First-principles data

formula	symmetry	system	functional	remark	result	experiment
ZnHfN2	I41/amd	-	r²SCAN	-	volume 11 Å^3/atom	-
WCu2	P6/mmm	-	MACE-MPA-0 (machine-learned potential)	without LO-TO splitting	highest phonon wavenumber at q = 0 (without LO–TO splitting) 274 1/cm	-
Zn5S4Te	I-4	-	OFR2	-	me* 0.16 mₑ	-
Ir2Hg5	C2/m	-	LDA	-	calculated VBM–CBM gap 0.0 eV	-
LiNbO3-type ZnSnO3	R3c	+2.25% uniaxial strain along [0001]	DD-r2SCANH	-	calculated min. direct gap 3.992 eV	unstrained ZnSnO3 (R3c): band gap 3.4 eV
LiNiP	P4/nmm	on the lattice of RhNiP	HSE06	-	density of states within about 0.2 eV of the Fermi energy 0.497 states/eV per atom	-
ruthenium lead phosphide (RuPb₄P₄)	P1	-	GGA-PBEsol	-	volume 24 Å^3/atom	-
lithium scandium telluride (LiScTe₂)	P-3m1	-	r²SCAN	-	heat of formation -1.4 eV per atom	-
Sr-Ir-Rh compound Sr₂Ir₃Rh	R-3m	-	GGA-PBEsol	-	calculated VBM–CBM gap 0.0 eV	-
MgAg2SnSe4	I-42m	+1% biaxial strain in the (100) plane	SevenNet-l3i5+D3(BJ) (machine-learned potential)	-	lowest zone-centre optic mode frequency (negative when imaginary) 26.85 1/cm	-
Cs3Ag3As2	R-3m	-	BLYP	-	calculated min. direct gap 1.560 eV	-
lanthanum lutetium oxide (LaLu₃O₆)	Pmn2₁	-	GGA-PBEsol	-	⟨ε∞⟩ 5.051; long-wavelength index of refraction (isotropic average) 2.247	-
PbO2	Fm-3m	-	SevenNet-l3i5 (machine-learned potential)	-	volume 13 Å^3/atom	PbO2 (P42/mnm): volume 13.88 Å³/atom (diffraction)
Sc2CuAgSe4	Cm	at 6 GPa	r²SCAN	-	first-shell Se bond distance (max.) 2.761 Å; relative volume variation -8.707 %	-
Ta-Mo compound Ta₃Mo₂	I4/mmm	-	LDA	-	density of states within about 0.2 eV of the Fermi energy 0.898 states/eV per atom	-
La-Ag-Cu compound La₂AgCu	Amm2	-	r2SCAN+rVV10	-	heat of formation -0.2 eV per atom	-